DFT results

crystal & space group & case & theory & remark & highest zone-center phonon [cm⁻¹] & experiment \\
\hline
LuHf & P-6m2, hexagonal & with the lattice vectors of HfZr & MACE-MPA-0 (machine-learned potential) & without LO-TO splitting & 98 & - \\
L12 Pb3Na & - & - & MACE-MPA-0 (machine-learned potential) & without LO-TO splitting & 133 & - \\
B2 AlRu & - & - & r²SCAN & without LO-TO splitting & 325 & - \\
ordered HfGe0.5Si1.5 & C2, monoclinic & - & GGA-PBEsol & without LO-TO splitting & 357 & - \\
Al4Co & R-3m, rhombohedral & - & EAM (force field) & doubtful: it relaxed to a cell whose proportions differ from the given one's by over 8%; without LO-TO splitting & 291 & - \\
RuTi & Pm-3m, cubic & with the lattice vectors of ZrRu & GGA-PBE & without LO-TO splitting & 119 & - \\
ordered Si0.5Ge0.5O2 & I4_1md, tetragonal & uniaxial strain ∥ [001]: -1% & rigid-ion Morse (force field) & without LO-TO splitting & 1025 & - \\
AlMo4Se8 & F-43m, cubic & - & MACE-MPA-0 (machine-learned potential) & without LO-TO splitting & 316 & - \\
Ga10Ni2ScY & Pmmm, orthorhombic & - & MACE-MPA-0 (machine-learned potential) & without LO-TO splitting & 251 & - \\
PdAgKBr4 & Pmmm, orthorhombic & - & PET-OMAD-S (machine-learned potential) & without LO-TO splitting & 263 & - \\
Ca2Cs2Cl5Br & Cmmm, orthorhombic & - & GGA-PBEsol & without LO-TO splitting & 267 & - \\
AuHf2 & I4/mmm, tetragonal & +4.5% biaxial strain parallel to (001) & PET-OMat-S (machine-learned potential) & without LO-TO splitting & 156 & - \\
ordered Na0.6Li0.4Cl & C2/m, monoclinic & - & GGA-PBE & without LO-TO splitting & 268 & - \\
AuInSb2 & P-4m2, tetragonal & - & SevenNet-l3i5 (machine-learned potential) & without LO-TO splitting & 154 & - \\
ScSn3Si4 & Pm-3m & - & MACE-MPA-0 (machine-learned potential) & without LO-TO splitting & 255 & - \\
MoW2Si6 & C222, orthorhombic & +1.2% biaxial strain parallel to (100) & r²SCAN & without LO-TO splitting & 408 & - \\
Sc2V2PtCu & P4/mmm & - & PET-OMat-S (machine-learned potential) & without LO-TO splitting & 241 & - \\
ordered Mg0.25Zn0.75Se & Pmm2, orthorhombic & - & GGA-PBE & without LO-TO splitting & 292 & - \\
BAsO4 & I-4 & on the lattice of BPO4 & GGA-PBEsol & without LO-TO splitting & 950 & - \\
tetragonal TiPbO3 & P4mm, tetragonal & (001) biaxial strain, ε∥ = +1.6%, ε⊥ = 0 & GGA-PBEsol & without LO-TO splitting & 662 & unstrained TiPbO3 (tetragonal perovskite, P4mm): highest zone-centre phonon 626.8 cm⁻¹ (ceramic, 300 K, unpolarised Raman) \\
NiAs2 & C2/c, monoclinic & - & LDA & without LO-TO splitting & 335 & - \\
Al2Ga2As3Sb & Pm, monoclinic & - & LDA & without LO-TO splitting & 368 & - \\
AlIn2SbAs2 & P3m1, trigonal & +1.6% biaxial strain parallel to (0001) & revPBE & without LO-TO splitting & 329 & - \\
SbTaO4 & Cmmm, orthorhombic & - & GGA-PBEsol & without LO-TO splitting & 718 & - \\
K2CaC2O6 & R-3m & -1.5% biaxial strain in the (0001) plane & GGA-PBE & without LO-TO splitting & 1396 & unstrained K2CaC2O6 (R-3m): highest zone-centre phonon 1401 cm⁻¹ (Raman spectroscopy) \\
ZnCdSSe & Pmm2, orthorhombic & - & PBE+D3 & without LO-TO splitting & 270 & - \\
SbVBr8 & P2, monoclinic & - & LDA & without LO-TO splitting & 306 & - \\
Sn4HfS8Se2 & P3m1, trigonal & - & PET-MAD-S 1.6+D3(BJ) (machine-learned potential) & without LO-TO splitting & 362 & - \\
Mo4TaCN4 & P-6m2, hexagonal & - & PET-OMAD-S (machine-learned potential) & without LO-TO splitting & 649 & - \\
cuprite (Cu2O) & - & +1.6% biaxial strain parallel to (001) & GGA-PBEsol & without LO-TO splitting & 661 & unstrained Cu2O (cuprite, Pn-3m): highest zone-centre phonon 605 cm⁻¹ (single crystal, infrared reflectance with Kramers-Kronig transformation) \\
MoSSe & - & free-standing 2D crystal, in-plane strain: +2%, biaxial & GFN1-xTB (tight binding) & without LO-TO splitting & 367 & - \\
TaP & Fm-3m & - & optB88-vdW & without LO-TO splitting & 251 & TaP (non-centrosymmetric body-centred tetragonal (NbAs type), I41md): highest zone-centre phonon 410.9 cm⁻¹ (single crystal, 300 K, polarized micro-Raman) \\